First-principles data

MnCo3 in Pm-3m | DFT (LDA) | volume 9.8 Å³/atom
ordered KNa$_{0.5}$Li$_{0.5}$ZnS$_{2}$ in C222, no. 21 | WC | volume 21.0 Å³/atom
Zn4GeSe5 in I4 | PET-OMAD-S (machine-learned potential) | volume 20.0 Å³/atom
BaCrF6 in R-3m, at 8 GPa | DFT-PBEsol | volume 12.4 Å³/atom; vs observed: BaCrF6 (R-3m) at ambient pressure: volume = 13.83 Å³/atom (diffraction)
BeO in P6$_{3}$/m, no. 176 | PET-OMat-S+D3(BJ) (machine-learned potential) | volume 8.2 Å³/atom; vs observed: BeO (P63mc): volume = 6.90 Å³/atom (diffraction)
Ba2Ni2In in R-3m, at 1 GPa | DFT-r2SCAN | volume 31.8 Å³/atom
Cu4SnSb in P4/mmm | DFT-PBEsol | volume 15.6 Å³/atom
Al$_{2}$ScYN$_{4}$ in P4mm, no. 99 | DFT-r2SCAN | volume 11.1 Å³/atom
ordered In$_{0.5}$Ga$_{0.5}$Se$_{0.75}$Te$_{0.25}$ in Cm, no. 8, +1% isotropic strain within the (100) plane | r2SCAN+rVV10 | volume 28.8 Å³/atom
CaSnSi2O7 in C2, no. 5 | DFT-PBEsol | volume 12.1 Å³/atom
WSi$_{2}$C$_{3}$ in Imm2, no. 44 | DFT-PBEsol | volume 11.2 Å³/atom
NbAlO$_{4}$ in Cmmm, no. 65, +3% strain applied along the [100] axis | DFT (LDA) | volume 10.3 Å³/atom
Cu$_{2}$Zr$_{3}$ in I4/mmm, no. 139 | mBEEF | volume 18.3 Å³/atom
Al$_{4}$Ta$_{2}$Sc in I4/mmm, no. 139 | MS-B86bl | volume 17.8 Å³/atom
Li$_{4}$Pt$_{2}$Ba in I4/mmm, no. 139 | SCAN | volume 16.8 Å³/atom
ScLuO$_{2}$ in R-3m, no. 166 | MS-B86bl | volume 16.3 Å³/atom